Sn7SiC8 [P3m1] by rev-vdW-DF2 => average volume per atom 16.0 Å3/atom
ordered GaAs₀.₅Sb₀.₅ [P3m1, #156] by r²SCAN => average volume per atom 25.8 Å3/atom
cobalt metal [Fm3̄m, #225], -0.75% uniaxial strain along [111] by MEAM (force field) => average volume per atom 11.0 Å3/atom [observed: unstrained Co (Fm-3m): volume 11.13 Å³/atom (diffraction)]
SnSi2O6 [C2] by r²SCAN => average volume per atom 14.0 Å3/atom
TaWGeSi3 [Amm2] by GGA-PBE => average volume per atom 14.6 Å3/atom
GaB₃N₂As₂ [Pmm2, #25], at 8 GPa by rev-vdW-DF2 => average volume per atom 12.2 Å3/atom
zinc-blende GaSb [F-43m] by rSCAN => average volume per atom 28.9 Å3/atom
ordered Cd₀.₄Zn₀.₆S₀.₈Te₀.₂ [R3m, #160] by GGA-PBE => average volume per atom 24.2 Å3/atom
Ni2TlAl [P4/mmm] by LDA => average volume per atom 13.6 Å3/atom
Ag₂LiCl₂Br [P3m1, #156], +1.5% biaxial strain in the (0001) plane by PET-MAD-S 1.6+D3(BJ) (machine-learned potential) => average volume per atom 20.8 Å3/atom
ordered AlAs₀.₆Sb₀.₄ [Imm2, #44] by SevenNet-0 (machine-learned potential) => average volume per atom 25.9 Å3/atom
ZnCdTe2 [P-4m2], +2.4% biaxial strain in the (001) plane by PET-OMat-S (machine-learned potential) => average volume per atom 33.4 Å3/atom
Sr₃MnP₃ [Cmce, #64] by GGA-PBE => average volume per atom 26.3 Å3/atom
SrPbTi₂O₆ [P4/mmm, #123], +2.25% biaxial strain in the (001) plane by GGA-PBE => average volume per atom 12.7 Å3/atom
Rb2Li2TeSe3 [P3m1], at 0.5 GPa by GGA-PBE => average volume per atom 31.8 Å3/atom
Ta₂MoGa [Fm3̄m, #225] by PET-MAD-S 1.6 (machine-learned potential) => average volume per atom 16.3 Å3/atom
TiTa₂NbC₄ [P2/m, #10], -0.75% biaxial strain in the (001) plane by GGA-PBEsol => average volume per atom 10.6 Å3/atom
ordered Ti₃In₀.₅Al₀.₅C [P4/mmm, #123] by MACE-MPA-0 (machine-learned potential) => average volume per atom 14.7 Å3/atom
CoNiC₂ [P4/mmm, #123] by AM05 => average volume per atom 7.6 Å3/atom
rock-salt YSb [Fm-3m] by GGA-PBEsol => average volume per atom 28.5 Å3/atom [observed: volume 29.28 Å³/atom (diffraction)]
cubic lead zirconium oxide by GGA-PBE => average volume per atom 14.7 Å3/atom [observed: PbZrO3 (Pbam): volume 14.25 Å³/atom (300 K, diffraction)]
Be₃Ti [R3̄m, #166], +1.6% uniaxial strain along [11-20] by GGA-PBEsol => average volume per atom 10.1 Å3/atom
HgSiN₂ [P3m1, #156], at 5 GPa by GGA-PBE => average volume per atom 12.2 Å3/atom
BiSi3 [Im-3m], +2% biaxial strain in the (001) plane by SevenNet-0 (machine-learned potential) => average volume per atom 21.6 Å3/atom